Calculated properties

With DFT-PBEsol, we obtain for Ti10Ge5Si (space group Amm2) (+1% biaxial strain in the (100) plane) a density of states N(E) averaged over approximately E_F ± 0.4 eV of 0.723 states/eV per atom, a ΔE vs. the undeformed cell of 3.370 meV/atom and a mean in-plane stress (negative in compression) of 3.601 GPa.
With rev-vdW-DF2, we obtain for Si7C6Ge (space group R3m) (at 8 GPa) a density of states N(E) averaged over approximately E_F ± 0.4 eV of 0.120 states/eV per atom.
With rev-vdW-DF2, we obtain for rhombohedral FeBrI (space group R3m, No. 160) a density of states N(E) averaged over approximately E_F ± 0.4 eV of 0.980 states/eV per atom and a highest spin magnetic moment among all atomic sites of 3.387 μ_B.
With RPBE, we obtain for orthorhombic WMoC (space group Pnc2, No. 30) ([100] axis strained by +3%, remaining dimensions unchanged) a density of states N(E) averaged over approximately E_F ± 0.4 eV of 0.548 states/eV per atom.
Calculations on tetragonal Ru₄RhCoAl₆ (space group P4mm, No. 99) (under biaxial strain of +2.25% in the (001) plane, other dimensions fixed) with DFT-PBE (remark: doubtful) yield a density of states N(E) averaged over approximately E_F ± 0.4 eV of 0.577 states/eV per atom.
With DFT-r2SCAN, we obtain for orthorhombic CoNi₃Si₄ (space group Pmc2₁, No. 26) ((001) plane strained biaxially by +1.6%) a density of states N(E) averaged over approximately E_F ± 0.4 eV of 0.287 states/eV per atom.
Calculations on rhombohedral Li₃Fe₃PtO₈ (space group R-3m, No. 166) with DFT-PBEsol (remark: not the ground state; doubtful: two programs disagree under PBEsol) yield a density of states N(E) averaged over approximately E_F ± 0.4 eV of 0.391 states/eV per atom.
With rev-vdW-DF2, we obtain for trigonal PtSnV₂Se₈ (space group P3m1, No. 156) (under biaxial strain of +2% in the (0001) plane, other dimensions fixed) a density of states N(E) averaged over approximately E_F ± 0.4 eV of 0.545 states/eV per atom, a near-E_F spin polarization of 70.43 %, a highest spin magnetic moment among all atomic sites of 1.389 μ_B, a ΔE vs. the undeformed cell of 7.633 meV/atom and a mean in-plane stress (negative in compression) of 2.667 GPa.
Calculations on monoclinic ordered SnS₀.₂₅Se₁.₇₅ (space group Pm, No. 6) (using the Mo₄SSe₇ cell parameters) with DFT-r2SCAN yield a density of states N(E) averaged over approximately E_F ± 0.4 eV of 0.456 states/eV per atom.
Calculations on Re3MoO12 (space group P4/mmm) with DFT-r2SCAN yield a density of states N(E) averaged over approximately E_F ± 0.4 eV of 0.191 states/eV per atom.
With DFT-PBE, we obtain for orthorhombic Y₂Ni₈GaAl (space group Cmmm, No. 65) ((010) plane strained biaxially by +1%) a density of states N(E) averaged over approximately E_F ± 0.4 eV of 0.670 states/eV per atom.
Calculations on cubic Cu₄Cd₄AsP₃ (space group P-43m, No. 215) (using the Cu₄Zn₄AsP₃ cell parameters) with DFT-PBE yield a density of states N(E) averaged over approximately E_F ± 0.4 eV of 0.061 states/eV per atom.
With DFT-PBEsol, we obtain for monoclinic CrTiCN (space group Cm, No. 8) ((001) plane strained biaxially by -2.4%) a density of states N(E) averaged over approximately E_F ± 0.4 eV of 0.450 states/eV per atom, a highest spin magnetic moment among all atomic sites of 1.346 μ_B, a ΔE vs. the undeformed cell of 21.10 meV/atom and a mean in-plane stress (negative in compression) of -15.61 GPa.
Calculations on rhombohedral Mg₂LaNi₉ (space group R-3m, No. 166) (under biaxial strain of +1% in the (0001) plane, other dimensions fixed) with DFT-PBEsol yield a density of states N(E) averaged over approximately E_F ± 0.4 eV of 1.038 states/eV per atom, a highest spin magnetic moment among all atomic sites of 0.288 μ_B, a ΔE vs. the undeformed cell of 2.277 meV/atom and a mean in-plane stress (negative in compression) of 3.111 GPa.
With DFT (LDA), we obtain for WTiMo2Te8 (space group Cm) (+1.5% biaxial strain in the (100) plane, other dimensions held) a density of states N(E) averaged over approximately E_F ± 0.4 eV of 0.424 states/eV per atom.
With DFT-PBEsol, we obtain for NaCl-type CuO a density of states N(E) averaged over approximately E_F ± 0.4 eV of 0.718 states/eV per atom, a Hill shear modulus of 41.49 GPa, a Young's modulus (Voigt–Reuss–Hill average) of 116.6 GPa, an isotropic Poisson ratio (VRH) of 0.406, a longitudinal wave velocity of the polycrystalline aggregate of 6.000 km s⁻¹ and an isotropic aggregate V_S of 2.390 km s⁻¹. Measurements on CuO (C2/c) find a shear modulus of 47 GPa (polycrystal, measured elastic data extrapolated to full density), a Young's modulus of 125 GPa (polycrystal, measured elastic data extrapolated to full density) and a Poisson's ratio of 0.31 (polycrystal, measured elastic data extrapolated to full density).
Calculations on monoclinic MnAu (space group C2/m, No. 12) (under biaxial strain of -1.5% in the (100) plane, other dimensions fixed) with DFT-PBEsol yield a density of states N(E) averaged over approximately E_F ± 0.4 eV of 0.781 states/eV per atom, a highest spin magnetic moment among all atomic sites of 3.394 μ_B, a ΔE vs. the undeformed cell of 7.850 meV/atom and a mean in-plane stress (negative in compression) of -5.563 GPa. When unstrained MnAu (phase not stated) is measured, the ordered moment is 4.6 μB (for Mn, neutron diffraction).
Calculations on monoclinic PdNi₅Al₆ (space group C2/m, No. 12) ((010) plane strained biaxially by +1.5%) with DFT-PBE yield a density of states N(E) averaged over approximately E_F ± 0.4 eV of 0.416 states/eV per atom.
With DFT (LDA), we obtain for monoclinic HfNb₂TiO₈ (space group Pm, No. 6) (-2.4% [100] uniaxial strain) a density of states N(E) averaged over approximately E_F ± 0.4 eV of 0.452 states/eV per atom.
With DFT-r2SCAN, we obtain for trigonal TiMo₂SiC₄ (space group P3m1, No. 156) (P3m1-ordered, unlike-pair fraction 10%) a density of states N(E) averaged over approximately E_F ± 0.4 eV of 0.438 states/eV per atom and a total energy minus that of the P3m1 configuration in which 20% of pairs are unlike of 27.18 meV/atom.
Calculations on orthorhombic ReAl₆ (space group Cmcm, No. 63) (+2.4% [100] uniaxial strain) with DFT-PBE yield a density of states N(E) averaged over approximately E_F ± 0.4 eV of 0.245 states/eV per atom.
Calculations on orthorhombic TaV₃O₈ (space group Cmmm, No. 65) ((100) plane strained biaxially by +0.8%) with DFT-PBEsol (remark: doubtful: the average over energy may be far from the value at the Fermi level itself, and can even change the other way) yield a density of states N(E) averaged over approximately E_F ± 0.4 eV of 0.443 states/eV per atom and a near-E_F spin polarization of 91.96 %.
With DFT-PBEsol, we obtain for hexagonal TaVN₂ (space group P-6, No. 174) ((0001) plane strained biaxially by +2%) a density of states N(E) averaged over approximately E_F ± 0.4 eV of 0.244 states/eV per atom.
With rVV10, we obtain for orthorhombic WTe₃O₁₂ (space group Pmm2, No. 25) (remark: doubtful) a density of states N(E) averaged over approximately E_F ± 0.4 eV of 0.260 states/eV per atom.
With DFT-PBE, we obtain for monoclinic Au₁₀SnBi (space group C2, No. 5) (+1.6% [100] uniaxial strain) a density of states N(E) averaged over approximately E_F ± 0.4 eV of 0.317 states/eV per atom, a ΔE vs. the undeformed cell of 0.882 meV/atom and a uniaxial stress (tension positive) of 0.925 GPa.
Calculations on orthorhombic HfWTi₂O₈ (space group C222, No. 21) ((001) plane strained biaxially by +2%) with revPBE yield a density of states N(E) averaged over approximately E_F ± 0.4 eV of 0.449 states/eV per atom, a near-E_F spin polarization of 69.90 % and a highest spin magnetic moment among all atomic sites of 0.694 μ_B.
Calculations on MoReS4 (space group C2/m) with r2SCAN+D3(BJ) yield a density of states N(E) averaged over approximately E_F ± 0.4 eV of 0.410 states/eV per atom.
Calculations on orthorhombic ordered Ta₀.₅Nb₀.₅N (space group Imm2, No. 44) (Imm2-ordered, unlike-pair fraction 75%) with DFT-PBE yield a density of states N(E) averaged over approximately E_F ± 0.4 eV of 0.090 states/eV per atom and a total energy minus that of the Imm2 configuration in which 58% of pairs are unlike of 0.401 meV/atom.
Calculations on rhombohedral Au₂NiSn₃ (space group R-3c, No. 167) with DFT (LDA) yield a density of states N(E) averaged over approximately E_F ± 0.4 eV of 0.420 states/eV per atom.
With DFT-PBEsol, we obtain for monoclinic In₃Cu₅O₄ (space group Pm, No. 6) (under an applied pressure of 8 GPa) a density of states N(E) averaged over approximately E_F ± 0.4 eV of 0.216 states/eV per atom.
Calculations on monoclinic CoPtSi₂ (space group Pm, No. 6) (under an applied pressure of 3 GPa) with DFT (LDA) yield a density of states N(E) averaged over approximately E_F ± 0.4 eV of 0.256 states/eV per atom.
With DFT-PBE, we obtain for trigonal Ti₃Mo₃C₄Si₂ (space group P3m1, No. 156) ((0001) plane strained biaxially by +1.6%) a density of states N(E) averaged over approximately E_F ± 0.4 eV of 0.495 states/eV per atom.